Within PET-MAD-S 1.6 (machine-learned potential), Li2ThGeSe4 in P2/m is found to have a heat of formation of -1.35 eV atom⁻¹.
Within HSE06, the Zr-Re-Rh compound Zr2ReRh in P4/mmm is found to have an elastic tensor component C33 of 340.2 GPa, an elastic tensor component C44 of 66.08 GPa, a Poisson's ratio from the Hill-averaged bulk and shear moduli of 0.313, a longitudinal wave velocity of the polycrystalline aggregate of 5.212 km/s, an aggregate shear-wave velocity V_S of 2.717 km/s and a Debye temperature from elastic constants of 348.1 K.
Within PET-OMat-S (machine-learned potential), the Li-Rh-Ga compound LiRhGa2 in Fm-3m is found to have a mean atomic volume of 14.1 Å³ per atom. In the lab, LiRhGa2 (Fm-3m) shows a volume of 13.55 Å³/atom (diffraction).
Cs2SiClBr5 in I4mm was studied in PBEsol, where its lowest optical phonon frequency at Γ (imaginary shown as negative) equals 38.31 1/cm, its mean electronic dielectric constant ε_∞ equals 3.322 and its n_∞ (orientational average) equals 1.823.
Within PBEsol+D3, KNa2ZnH5 (potassium sodium zinc hydride) in Immm (-1.5% biaxial strain in the (001) plane) is found to have a mean atomic volume of 11.9 Å³ per atom.
HfZrTiSe6 in P312 was studied in rVV10, where its mean atomic volume equals 24.8 Å³ per atom.
Within r2SCAN, Tl2PbCl6 in P-3m1 is found to have a mean atomic volume of 29.2 Å³ per atom.
MgCd2ZnTe4 (magnesium cadmium zinc telluride) in Pmm2 was studied in r2SCAN, where its lowest optical phonon frequency at Γ (imaginary shown as negative) equals 36.09 1/cm, its average lattice thermal conductivity at 300 K equals 5.370 W m-1 K-1 and its orientation-averaged phonon thermal conductivity at 300 K for isotopically pure material equals 5.484 W m-1 K-1.
HfZr2TiN4 (hafnium zirconium titanium nitride) in P-6m2 was studied in r²SCAN+SOC, where its mean atomic volume equals 11.3 Å³ per atom.
Within PBEsol, Al5P3As2 in Imm2 is found to have a lowest optical phonon frequency at Γ (imaginary shown as negative) of 82.63 1/cm.
CdBr3 (cadmium bromide) in C2 was studied in WC (remark: without LO-TO splitting), where its maximum zone-center phonon frequency (no LO-TO splitting) equals 205 1/cm.
BiTeO in I4/mmm was studied in PBEsol, where its lowest optical phonon frequency at Γ (imaginary shown as negative) equals 45.68 1/cm.